MACE-MPA-0 (machine-learned potential) predicts that Zr3VCN3 (P4/mmm) (remark: not the ground state; without LO-TO splitting) has a highest Γ-point phonon frequency of 483 cm⁻¹. r2SCAN+SOC predicts that Bi2SnCd (No. 225) (external pressure of 1.5 GPa) has a calculated band-gap energy of 0.00 eV. PBEsol gives PbSi5 (No. 42) (-3% strain applied along the [100] axis) a mean density of states in a window of roughly ±0.4 eV centred on EF of 0.186 states/eV per atom, a strain energy of 5.872 meV atom⁻¹ and a uniaxial stress (tension positive) of -2.361 GPa. PET-OMat-S (machine-learned potential) gives Ni3Co (No. 139) an elastic stiffness constant C44 of 133.2 GPa, a Hill-averaged Poisson ratio of 0.286, an isotropic aggregate VP of 5.943 km s⁻¹, a polycrystalline transverse sound velocity of 3.254 km s⁻¹ and a θD^el of 489.0 K. r2SCAN+D3(BJ) gives C10H6S2 (No. 2) (remark: doubtful) a harmonic mean of the directional hole effective masses of 3.325 mₑ. HSE06 predicts that Mg2Y3Sn (P-3m1) (-1.2% biaxial strain in the (0001) plane) has a calculated band-gap energy of 0.00 eV. rev-vdW-DF2 gives zinc blende HgO (remark: doubtful) a crystal density of 9.864 g/cm³. Measurements on HgO (montroydite, Pnma) find a density of 11.23 g/cm³ (specific gravity). HSE06 predicts that NaHSe (P21/m) (+0.75% shear strain between [001] and [010]) has a calculated band-gap energy of 3.50 eV. TASK predicts that Hg5MgS3Te3 (No. 156) has a calculated band-gap energy of 0.00 eV. PBEsol gives monoclinic Cu2GeS3 (remark: doubtful: it relaxed to a cell whose proportions differ from the given one's by over 8%) a formation energy from the elements of -0.37 eV atom⁻¹. In the lab, it shows a formation enthalpy of -213.7 kJ/mol (298 K, EMF with Cu4RbCl3I2 solid electrolyte). HSE06 gives Cu2WO5 (C2/m) (remark: doubtful) a net magnetic moment μ of 0.00 μB/atom. MACE-MPA-0 (machine-learned potential) predicts that Ni2Al3 (I4/mmm) has a V/N of 12.7 Å3/atom. r2SCAN+rVV10 gives Ru4Co2MnNi (Amm2) a net magnetic moment μ of 0.69 μB/atom. r2SCAN predicts that Cd3Sn2Se2Te3 (C2/m) (remark: doubtful: it includes the strain energy of another functional's geometry) has a formation energy from the elements of -0.41 eV atom⁻¹. AM05 gives AlSnIr2Fe2Ti2 (No. 115) (-3% strain applied along the [110] axis) a mean density of states in a window of roughly ±0.2 eV centred on EF of 0.394 states/eV per atom, a degree of spin polarisation around EF of 45.65 % and a maximum spin magnetic moment on a single atom of 0.573 Bohr magnetons. SOGGA gives Co3Al4 (I4/mmm) a V/N of 12.3 Å3/atom. optPBE-vdW gives MgCr4Mo (No. 216) a V/N of 13.3 Å3/atom. BEEF-vdW gives Ni4PdCo3 (No. 12) a net magnetic moment μ of 0.99 μB/atom. N12 gives Al2NiSc (No. 63) (+1.2% strain applied along the [100] axis) a mean density of states in a window of roughly ±0.2 eV centred on EF of 0.478 states/eV per atom. SevenNet-0 (machine-learned potential) gives Zn2Cd2MgO5 (No. 1) a polycrystalline shear modulus in the Voigt-Reuss-Hill approximation of 30.70 GPa, an aggregate Young's modulus Y (VRH) of 84.20 GPa, a Hill-averaged Poisson ratio of 0.371, an isotropic aggregate VP of 5.260 km s⁻¹, a polycrystalline transverse sound velocity of 2.378 km s⁻¹ and a θD^el of 330.7 K. PET-OMat-S (machine-learned potential) predicts that ZnV2O6 (C2) (-3% uniaxial strain along [100]) has a strain energy of 1.635 meV atom⁻¹ and a uniaxial stress (tension positive) of -1.266 GPa. MN12-L predicts that OsNb8 (No. 139) has a calculated band-gap energy of 0.00 eV. r2SCAN gives NiSc2In (No. 123) a formation energy from the elements of -0.53 eV atom⁻¹. HSE03 predicts that Sr10N4SeS3 (P1) (-3% biaxial strain in the (010) plane, other dimensions held) has an effective mass of electrons of 0.32 mₑ. HSE06 gives SiTe2 (No. 205) a V/N of 25.3 Å3/atom. PBEsol predicts that Ti4N5 (No. 87) (sheared by +5.4% between the [110] and [001] axes) has a mean density of states in a window of roughly ±0.2 eV centred on EF of 0.224 states/eV per atom, a strain energy of 14.86 meV atom⁻¹ and a shear stress τ of 8.773 GPa. PET-MAD-S 1.6 (machine-learned potential) predicts that NbPbF6 (No. 225) has a formation energy from the elements of -2.95 eV atom⁻¹. LAK predicts that ZrKRbCl6 (No. 82) has a calculated direct gap Eg,dir of 4.152 eV. HSE12s gives U3O8 (Cmcm) a net magnetic moment μ of 0.18 μB/atom. PBEsol predicts that Pu2C3-type Y2C3 has a V/N of 13.5 Å3/atom. mBJ gives YbTaO4 (I41/amd) (remark: 4f levels left out) a harmonic mean of the directional hole effective masses of 1.843 mₑ. PBEsol predicts that double perovskite NbCoSr2O6 (No. 225) has a V/N of 11.5 Å3/atom.